Task: estimate the PBEsol result for TiWTaC₃ in P3m1 (-1% biaxial strain in the (0001) plane).
Answer: strain perpendicular to the (0001) plane 0.841 %

Task: estimate the PBE result for NaFeNb₂O₆ in P4/mmm (at 2.5 GPa).
Answer: volume per atom 12.4 Å³ per atom

Task: estimate the SevenNet-l3i5 (machine-learned potential) result for OsAgS3 in R3c (-2% biaxial strain in the (0001) plane).
Answer: ⟨σ_∥⟩ (tension positive) -1.953 GPa

Task: estimate the HSE06@PBE result for WMoS₃Se in Cm (+1.5% biaxial strain in the (100) plane).
Answer: calculated E_g^dir 1.714 eV

Task: estimate the LAK result for Ti2TaN3 in Immm.
Answer: density of states N(E) averaged over approximately E_F ± 0.2 eV 0.396 states/eV per atom

Task: estimate the PBEsol result for trichromium silicide (Cr₃Si) in Pm3̄n.
Answer: density of states N(E) averaged over approximately E_F ± 0.2 eV 0.682 states/eV per atom

Q: What does PBE+D3(BJ) give for β-titanium tribromide (+1.2% biaxial strain in the (0001) plane)?
A: The highest spin magnetic moment among all atomic sites is 0.213 Bohr magnetons, the elastic strain energy is 0.468 meV per atom and the ⟨σ_∥⟩ (tension positive) is 0.329 GPa.

Q: What does PBE+D3(BJ) give for ZrPtSe₄ in P2/c (-0.5% biaxial strain in the (100) plane)?
A: The calculated energy gap is 0.36 eV.

Q: What does PBEsol give for CaAl₂HfO₆ in Imm2 (+1.2% uniaxial strain along [100])?
A: The distance from hafnium to the furthest atom in its first coordination sphere is 2.097 Å and the mean transverse strain ε_trans is -0.234 %.

Task: estimate the WC result for TaMoCo3Ni3 in Pm.
Answer: density of states N(E) averaged over approximately E_F ± 0.2 eV 0.721 states/eV per atom

Experimentally, CoAl (Pm-3m) has a density of 6.14 g/cm³ (B2, from lattice parameters) and a = 2.86 Å (CsCl type).
Q: What does PBEsol give for beta-cobalt aluminide?
A: The crystallographic density D_x is 6.295 g/cm^3, the mean nearest-neighbor separation is 2.451 Å, the lattice constant a is 2.830 Å and the ⟨d_NN⟩ (Co site, 8-fold coordination) is 2.451 Å.

Q: What does revPBE+D3(BJ) give for rock-salt indium monoselenide in Fm3̄m?
A: The density of states N(E) averaged over approximately E_F ± 0.2 eV is 0.483 states/eV per atom and the mean Fermi speed is 8.622 10⁵ m/s.

Q: What does PBE+D3(BJ) give for TaPt₃Se₈ in P2/m?
A: The E_f is -0.40 eV/atom.

Measurements on AlN (F-43m) find a highest zone-centre phonon of 646 cm⁻¹ (film, infrared spectroscopic ellipsometry).
Task: estimate the PBE result for AlN in F-43m (+2% uniaxial strain along [001]) (remark: without LO-TO splitting).
Answer: maximum zone-center phonon frequency (no LO-TO splitting) 638 cm⁻¹

Q: What does revTPSS give for VZrCN in R3m?
A: The calculated energy gap is 0.00 eV.

Q: What does PET-OMAD-S+D3(BJ) (machine-learned potential) give for Cs₂HF in R3̄m (+2.4% uniaxial strain along [0001], other dimensions held)?
A: The lowest ω_opt(Γ) (< 0 if imaginary) is 41.53 cm⁻¹.